Computed values

r2SCAN0 gives SbGaO2Se [P4mm] (-0.75% biaxial strain in the (001) plane) a calculated minimum direct energy gap of 3.656 eV and a median energy of optical excitations of 6.764 eV.
HSE03 predicts that Na3TaF8 [C2/c, No. 15] (at 2 GPa) has a calculated minimum direct energy gap of 6.880 eV.
Measurements on TlSbP2S6 (P21) find a band gap of 2.34 eV (powder, diffuse reflectance). LMBJ gives TlSbP2S6 [P21, No. 4] a calculated minimum direct energy gap of 2.794 eV.
Experimentally, ZnSb2O6 (P42/mnm) has a band gap of 3.35 eV (powder, UV-vis diffuse reflectance). HSE06 gives ZnSb2O6 [C2/m, No. 12] a calculated minimum direct energy gap of 2.690 eV and a m_h* (harmonic average over directions) of 3.777 mₑ.